Calculated properties

Mg₄S₂SeTe (space group Amm2) by DFT-PBEsol => calculated smallest direct gap 1.583 eV
Ga₃BP₃Sb (space group Amm2) by AK13 => calculated band gap 1.53 eV
CdSn2O5 (space group Cmcm) by SevenNet-l3i5 (machine-learned potential) (remark: without LO-TO splitting) => highest zone-center phonon frequency 695 cm-1
LiCuS (space group Cmcm) by DFT-r2SCAN => highest zone-centre vibration of the computed cell 361.4 cm⁻¹
Ni₅Co (space group P4/mmm), [110] axis strained uniaxially by -1.6% by r2SCAN+rVV10 => calculated band gap 0.00 eV
InCu (space group P6₃/mmc), [1-100] axis strained uniaxially by +1.5% by DFT-PBEsol => volume 18.3 Å³/atom
PdWNbZr (space group Immm), [010] axis strained uniaxially by -2% by DFT-r2SCAN => lowest optical phonon at the zone centre (negative if imaginary) 60.95 cm⁻¹
Mg2Cd2SSe3 (space group P3m1) by DFT-r2SCAN (remark: without LO-TO splitting) => highest zone-center phonon frequency 356 cm-1
ScGeSe3 (space group Cmc21), -0.5% biaxial strain in the (010) plane by r2SCAN+rVV10 => longest distance from Se to its first shell of neighbours 3.034 Å, strain normal to the (010) plane 0.415 %
AlRuBiLaO₆ (space group R3) by DFT-r2SCAN => volume 11.7 Å³/atom
chalcopyrite AlCuSe₂ (space group I-42d) by DFT-r2SCAN (remark: without LO-TO splitting) => highest zone-center phonon frequency 367 cm-1
Sr₂SeTe (space group P4/mmm) by DFT (LDA) (remark: doubtful: it includes the strain energy of another functional's geometry) => energy relative to the R-3m structure 26.77 meV/atom
NiPd₂ (space group I4/mmm) by DFT-r2SCAN => density of states within about 0.2 eV of the Fermi level 0.894 states/eV per atom, mean Fermi velocity 4.054 10⁵ m/s, spin polarisation near the Fermi level -73.26 %, largest spin moment on one atom 1.070 μB
PdYAs (space group P6₃mc) by DFT-PBEsol => calculated band gap 0.00 eV
GeSi₁₀C (space group P3m1) by DFT-PBEsol => volume 18.6 Å³/atom
Cu₃BaSi (space group R3m) by PET-MAD-S 1.6 (machine-learned potential) (remark: doubtful: the cell isn't fully relaxed) => elastic constant C11 102.7 GPa, elastic constant C12 75.80 GPa, elastic constant C13 48.14 GPa, elastic constant C33 100.2 GPa, elastic constant C44 -84.02 GPa
RuFrF₆ (space group R-3) by DFT-HSE06 (remark: doubtful: two programs disagree under PBEsol) => lowest optical phonon at the zone centre (negative if imaginary) 20.52 cm⁻¹
CaBiO2I (space group Cmcm) by DFT-PBEsol => mean electron effective mass 0.61 m_e
Al₄ZrY (space group F-43m) by DFT (LDA) => lowest optical phonon at the zone centre (negative if imaginary) 160.8 cm⁻¹
SnAg₂MgSe₄ (space group I-4) by r2SCAN0 => calculated smallest direct gap 2.030 eV
BeCaSSe (space group P3m1) by DFT-r2SCAN => hole mass (harmonic mean over directions) 1.213 m_e
Al₂CaSi₂ (space group P6₃/mmc) by PET-OMAD-S (machine-learned potential) => volume 20.6 Å³/atom; vs experiment: Al2CaSi2 (P-3m1): volume 21.11 Å³/atom (diffraction)
Ti₃O (space group R-3c) by DFT-r2SCAN (remark: without LO-TO splitting) => highest zone-center phonon frequency 538 cm-1
Pd₃Zr (space group I4/mmm), in the TaPd₃ lattice by DFT-PBEsol => resistivity times mean free path, ρλ (in the basal plane) 14.49 10⁻¹⁶ Ω m², resistivity times mean free path, ρλ (along c) 16.84 10⁻¹⁶ Ω m²
IrNaSe₂ (space group P-3m1) by DSH => calculated band gap 1.96 eV
Ti₅Rh₄Cu (space group P4/mmm) by DFT-r2SCAN => formation energy -0.65 eV/atom
pyrochlore V₂Lu₂O₇, under an applied pressure of 12 GPa by revTPSS => net magnetic moment 0.18 μB/atom; vs experiment: V2Lu2O7 (pyrochlore, Fd-3m) at ambient pressure: saturation moment per atom 0.169 μB (4.2 K)
SrBaK₂I₆ (space group R3), -1% equibiaxial strain in (0001) by r2SCAN0 => calculated smallest direct gap 6.156 eV
Tl₂Pt₂AgLa (space group Cccm) by PET-OMAD-S (machine-learned potential) (remark: without LO-TO splitting) => highest zone-center phonon frequency 196 cm-1
CdZnMgSeTe₂ (space group C2) by r2SCAN+D3(BJ) => hole mass (harmonic mean over directions) 0.316 m_e
NbSnK₂O₆ (space group Fm-3m) by PET-OMAD-S (machine-learned potential) => longitudinal speed of sound in a polycrystal 7.226 km/s, transverse speed of sound in a polycrystal 4.007 km/s, elastic Debye temperature 562.5 K
AlCuNi₂ (space group P4/mmm) by r2SCAN-L => formation energy -0.39 eV/atom; vs experiment: AlCuNi2 (alloy, Pm-3m): formation enthalpy -155.6 kJ/mol (high-temperature direct reaction calorimetry)